DFT results

Q: What does SevenNet-0 (machine-learned potential) give for antifluorite dimagnesium plumbide (at 8 GPa)?
A: The V/N is 23.4 Å^3/atom.
Experiment gives Mg2Pb (Fm-3m) at ambient pressure a volume of 26.38 Å³/atom (293 K, diffraction).

Task: estimate the PBEsol result for spinel CdY₂Se₄ in Fd-3m (+1.5% shear strain between [110] and [001]).
Answer: directional harmonic mean hole mass ⟨1/m_h*⟩⁻¹ 0.325 m0, energy relative to the unstrained structure 0.463 meV atom⁻¹ and τ 0.351 GPa

Q: What does r2SCAN give for tetragonal LuYAl₂O₆ in P4/mmm?
A: The calculated minimum direct energy gap is 4.187 eV.

Q: What does PET-OMat-S+D3(BJ) (machine-learned potential) give for monoclinic Hf₃ZrS₇Se in Cm?
A: The G_VRH is 27.38 GPa and the isotropic Young's modulus in the Voigt–Reuss–Hill (VRH) scheme is 66.81 GPa.

Q: What does vdW-DF give for tetragonal hafnium titanate in P-4m2 (remark: doubtful)?
A: The conduction-band effective mass is 1.04 m0.

Q: What does GFN1-xTB (tight binding) give for trigonal Bi₂TeSe in P3m1 (+2% biaxial strain in the (0001) plane, other dimensions held)?
A: The energy relative to the unstrained structure is 8.978 meV atom⁻¹ and the direction-averaged in-plane stress σ_ip (positive for tension) is 2.304 GPa.

Task: estimate the PBE+D3(BJ) result for hexagonal Cu₂PBr in P-6m2 (at 2 GPa).
Answer: density of states within about 0.4 eV of the Fermi energy 0.346 states/eV per atom

Q: What does PBEsol give for cubic palladium monosilicide in P2₁3 (on the lattice of CoSi)?
A: The average distance from each atom to its closest neighbor is 2.336 Å and the ⟨d⟩ from the Pd site to its 13 NNs is 2.516 Å.

Q: What does PBEsol give for cubic NiSc in Pm-3m (+3% biaxial strain in the (001) plane)?
A: The calculated E_gap is 0.00 eV.

Q: What does HSE06@PBE give for trigonal Mo₂S₂SeTe in P3m1?
A: The calculated minimum direct energy gap is 1.871 eV.

Q: What does WC give for tetragonal InAl₇ in P4/mmm?
A: The density of states within about 0.2 eV of the Fermi energy is 0.384 states/eV per atom.

Q: What does CHGNet 0.3.0 (machine-learned potential) give for CdZnSi2O6 in R3 (+1% uniaxial strain along [1-100])?
A: The V/N is 10.8 Å^3/atom.